Simulation summary

r2SCAN gives AlN (uniaxial [0001] strain of -1.6%) an atomic volume of 10.3 Å3/atom. Measurements on unstrained AlN (P63mc) find a volume of 10.43 Å³/atom (diffraction).
PBEsol predicts that trigonal Cd2HgS2Se [P3m1] has an atomic volume of 26.2 Å3/atom.
MACE-MPA-0 (machine-learned potential) predicts that orthorhombic Fe3Co2Ni [Cmmm] (under biaxial strain of +0.75% in the (010) plane) has an atomic volume of 11.8 Å3/atom.
PBE predicts that orthorhombic CuH2AsO4 [Pna21] (uniaxial [010] strain of -1.5%) has an atomic volume of 12.9 Å3/atom.